First-principles data

Compound & Symmetry & System & measured & Theory & Volume [Å³ per atom] \\
\hline
Hf1 O6 Pb2 Ti1 & Amm2 & at 3 GPa & - & PBE & 13 \\
Al1 As1 Ga3 P3 & P3m1 & - & - & GFN1-xTB (tight binding) & 23 \\
Ba1 O2 Sn1 & P4mm & -1.5% biaxial strain in the (001) plane & - & PBE & 20 \\
Pb3 S6 Sn2 Zn1 & P4mm & - & - & r2SCAN & 25 \\
Si1 Ti1 & Fm-3m & - & - & r2SCAN & 16 \\
C5 Ti2 V2 W1 & R3m & - & - & GFN1-xTB (tight binding) & 9 \\
TaAs & I41md & +1.6% biaxial strain in the (001) plane & - & rev-vdW-DF2 & 18 \\
face-centered cubic Ir & - & - & volume = 14.15 Å³/atom (diffraction) & r2SCAN & 14 \\
Cd1 S2 Sn1 & P4mm & at 1.5 GPa & - & rev-vdW-DF2 & 23 \\
W2Se3Te & P-6m2 & P3m1 order with 9% unlike pairs & - & PET-MAD-S 1.6+D3(BJ) (machine-learned potential) & 22 \\
Ruddlesden-Popper Sr2HfO4 & I4/mmm & - & - & PET-OMAD-S (machine-learned potential) & 15 \\
Mg1 O6 Zn5 & P31m & - & - & PBEsol & 12 \\
Ga4AlP5 & Imm2 & -2.4% biaxial strain in the (001) plane & - & GFN1-xTB (tight binding) & 22 \\
As2 Hf1 Mg1 & I-42d & - & - & rVV10 & 28 \\
HfMoCN & P3m1 & +3% biaxial strain in the (0001) plane & - & PBEsol & 11 \\
In6P3As2Sb & P3m1 & -1.5% biaxial strain in the (0001) plane & - & GFN1-xTB (tight binding) & 28 \\
PdNiGeSi & Pmm2 & at 3 GPa & - & PBE & 14 \\
Al1 In1 Pt1 & F-43m & +2.4% biaxial strain in the (001) plane & - & PBEsol & 20 \\
T1-phase NaNbO3 & Cmcm & - & NaNbO3 (Pbcm): volume = 11.92 Å³/atom (diffraction) & r2SCAN & 12 \\
Ge1 Ir3 Si2 Ti3 & P-62m & - & - & PBE & 15 \\
C1 Mn2 Ta3 & P4132 & - & - & PBE & 14 \\
Hf1 Mo3 N4 & C2/m & - & - & MACE-MPA-0 (machine-learned potential) & 11 \\
Pt2 Sr1 & Fd-3m & - & - & r2SCAN & 20 \\
double perovskite ScBa2TaO6 & Fm-3m & P4/mmm order with 100% unlike pairs & - & SevenNet-0 (machine-learned potential) & 14 \\
Mo1 O5 W1 & Cmmm & - & - & PET-OMAD-S (machine-learned potential) & 17 \\
Cd3 Pb3 Y2 & P-6m2 & - & - & PBEsol & 27 \\
Nb3 Ta1 & Fm-3m & - & - & MACE-MPA-0 (machine-learned potential) & 18 \\
Ag1 Mo1 & R-3m & - & - & PBEsol & 16 \\
Mg1 Os2 Sc1 Y4 & R-3m & at 4.5 GPa & - & PET-OMat-S (machine-learned potential) & 21 \\
NbW3Se4Te4 & P3m1 & - & - & r2SCAN+rVV10 & 23 \\
B2 MgAg & Pm-3m & at 2 GPa & MgAg (Pm-3m) at ambient pressure: volume = 18.00 Å³/atom (diffraction) & r2SCAN+rVV10 & 17 \\
Ga4 S1 Se2 Te1 & Cm & -2.4% biaxial strain in the (001) plane & - & rev-vdW-DF2 & 23 \\